Calculated properties

Calculations on cubic SrTiO3 (Pm-3m) (+1.6% uniaxial strain along [111]) with SevenNet-l3i5+D3(BJ) (machine-learned potential) yield a volume of 12.1 A^3/atom. Experimentally, unstrained SrTiO3 (Pm-3m) has a volume of 11.85 Å³/atom (diffraction).
Calculations on ordered Mg0.5Cd0.5Se (P3m1) with r²SCAN+D3(BJ) yield a volume of 27.1 A^3/atom.